First-principles data

[Tersoff (force field)] 4H-Ge in P63/mmc, -1.6% uniaxial strain along [11-20]: average volume per atom = 22 Å^3/atom; vs experiment: unstrained Ge (Fd-3m): volume 22.63 Å³/atom (298 K, diffraction)
[HISS] TiMoN in No. 129: bulk elastic modulus = 295 GPa
[DFT-PBEsol] GeSnO4 in Cc (remark: without LO-TO splitting): ω_max(Γ) = 894 cm^-1
[HSEsol] AgSeO3 in No. 11: bulk elastic modulus = 84 GPa